Computed values

Q: What does HISS give for Ti3WZn2 [P4/mmm]?
A: The density of states within about 0.2 eV of the Fermi level is 0.509 states/eV per atom.

As measured, unstrained Cu2HgS4Sn (I-42m) has a band gap of 0.9 eV (powder, diffuse reflectance).
Task: estimate the TPSSh result for Cu2HgS4Sn [I-42m] (-1.6% uniaxial strain along [100]).
Answer: calculated smallest direct gap 0.417 eV

Q: What does BLYP give for GeO8Si2Sn [P2/m]?
A: The volume is 10 Å³/atom.

Q: What does PBEsol give for NbSi6TaV [P2]?
A: The density of states within about 0.2 eV of the Fermi level is 0.431 states/eV per atom, the shear modulus (Hill average) is 149.2 GPa, the Young's modulus (Hill average) is 354.5 GPa, the Poisson's ratio (Hill average) is 0.188, the longitudinal speed of sound in a polycrystal is 7.664 km/s and the transverse speed of sound in a polycrystal is 4.752 km/s.

Q: What does PBEsol give for CO3Ta4 [Pm-3m] (remark: doubtful: the cell and its end members may not have kept one structure)?
A: The energy of mixing from TaC and TaO in the Fm-3m structure is -34.59 meV/atom.

Task: estimate the HSEsol result for AuLi5O2Te [P4/mmm].
Answer: calculated smallest direct gap 1.804 eV

Task: estimate the PBEsol result for GeHNa [P2_1/m] (remark: without LO-TO splitting).
Answer: highest zone-center phonon 1622 cm-1

Task: estimate the HSE06 result for HLaSeTe [Pm].
Answer: calculated band gap 2.5 eV

Task: estimate the HSE06 result for YRh [P63/mmc] (remark: without LO-TO splitting).
Answer: highest zone-center phonon 193 cm-1

Task: estimate the PET-OMat-S (machine-learned potential) result for Al2Er [P6/mmm].
Answer: lowest optical phonon at the zone centre (negative if imaginary) 151.7 cm⁻¹

Task: estimate the PET-MAD-S 1.6 (machine-learned potential) result for Ca6ZrSe8 [Fm-3m] (-1.5% biaxial strain in the (001) plane) (remark: without LO-TO splitting).
Answer: highest zone-center phonon 276 cm-1

Task: estimate the HSE06 result for Ca2CuNSr [P4/mmm] (remark: doubtful: it includes the strain energy of another functional's geometry).
Answer: formation energy -0.3 eV/atom

Q: What does MGGAC give for IrSn2 [Fm-3m]?
A: The density of states within about 0.2 eV of the Fermi level is 0.380 states/eV per atom and the mean Fermi velocity is 8.449 10⁵ m/s.

Q: What does HSE06 give for Ge2Sn [I-4m2]?
A: The calculated band gap is 0.0 eV.

Task: estimate the r2SCAN+D3(BJ) result for γ-TiCu [P4/nmm] (+3% biaxial strain in the (110) plane, other dimensions held).
Answer: calculated band gap 0.0 eV

Q: What does PBEsol give for AgH6LiNaRh [F-43m]?
A: The formation energy is -0.2 eV/atom.

Q: What does r2SCAN+D3(BJ) give for Ta2Se [P4/nmm] (remark: without LO-TO splitting)?
A: The highest zone-center phonon is 220 cm-1.

Task: estimate the optB88-vdW result for IrMoPtTa [Pmmm].
Answer: density of states within about 0.2 eV of the Fermi level 0.537 states/eV per atom and mean Fermi velocity 6.074 10⁵ m/s

Q: What does rVV10 give for HfSe3 [P2_1/m] (+0.75% uniaxial strain along [010])?
A: The energy relative to the unstrained cell is 0.465 meV/atom and the uniaxial stress, positive in tension is 0.841 GPa.

Q: What does LDA give for S5SeZr3 [R3] (+1% biaxial strain in the (0001) plane)?
A: The volume is 22 Å³/atom.

Q: What does LDA give for Si7Sn [R3] (+4.5% biaxial strain in the (0001) plane, other dimensions held)?
A: The energy relative to the unstrained cell is 41.86 meV/atom and the mean in-plane stress, positive in tension is 7.134 GPa.

Task: estimate the PBEsol result for As2Ga6InN5 [R3m].
Answer: density of states within about 0.4 eV of the Fermi level 0.124 states/eV per atom

Task: estimate the r2SCAN result for BaGa3In [I-4m2].
Answer: density of states within about 0.2 eV of the Fermi level 0.215 states/eV per atom

Q: What does PBEsol give for Cd6SeTe5 [Cm] (+2.25% biaxial strain in the (010) plane)?
A: The energy relative to the unstrained cell is 6.716 meV/atom and the mean in-plane stress, positive in tension is 1.452 GPa.

Q: What does PBEsol give for Ge2HgNiY [I-4m2] (+2.25% biaxial strain in the (001) plane)?
A: The volume is 19 Å³/atom.

Task: estimate the PET-OMat-S (machine-learned potential) result for SrCa3Se8 [P2].
Answer: bulk modulus 35 GPa

Q: What does r2SCAN give for AsGe3NbTa [Cm]?
A: The lowest optical phonon at the zone centre (negative if imaginary) is 85.58 cm⁻¹.

Task: estimate the r2SCAN result for CdF6Hf [Fm-3m].
Answer: mean electronic relative permittivity 2.007, long-wavelength refractive index (mean over directions) 1.417 and birefringence (extraordinary less ordinary index) 0.000

Q: What does LDA give for tetragonal BaNi2P4?
A: The density of states within about 0.2 eV of the Fermi level is 0.409 states/eV per atom.

Task: estimate the r2SCAN result for AlPt2SiZn4 [P-6m2].
Answer: formation energy -0.5 eV/atom

Q: What does mBEEF give for Cd3HgMg2Se6 [P3m1]?
A: The hole mass (harmonic mean over directions) is 0.307 m_e.

Experiment gives unstrained Cu2MgS4Si (Pmn21) an optical gap of 3.2 eV (at an unstated temperature, by diffuse reflectance).
Task: estimate the r2SCAN result for Cu2MgS4Si [I-42m] (on the lattice of Cu2CdSiS4).
Answer: calculated band gap 2.0 eV